Simulation summary

We ran r2SCAN+rVV10 on CsCrTe2 (C2/m) and found that its largest spin moment on one atom is 3.408 μB.
When CoAl2S4 (I4_1/amd) is calculated with DFT-PBEsol (remark: not the ground state), the largest spin moment on one atom is 2.148 μB.
When α-Mn2O3 (Ia-3) is calculated with rMGGAC, the largest spin moment on one atom is 3.888 μB. Experimentally, Mn2O3 (Pbca) has an ordered moment of 3.1 μB (for Mn, 2 K, neutron powder diffraction).
When the (110) surface of M-type GdTaO4 (C2/c) (4.8 Å film) is calculated with DFT-PBEsol, the largest spin moment on one atom is 6.798 μB.
We ran r2SCAN+D4 on v_P^× (next to 3 Ca and 4 Mg) in CaMg5P4 (P-3m1) (40-atom supercell) and found that its largest spin moment on one atom is 0.056 μB.
When BaCoTaO5 (C2/c) is calculated with r2SCAN+rVV10, the largest spin moment on one atom is 2.880 μB.
We ran HISS on Cs4RuO4(010) (C2/m) (thickness t = 6.6 Å) and found that its largest spin moment on one atom is 1.146 μB.
We ran DFT (r2SCAN) on MnSn2O2Cl2 (C2/m) (remark: not the ground state) and found that its largest spin moment on one atom is 4.288 μB.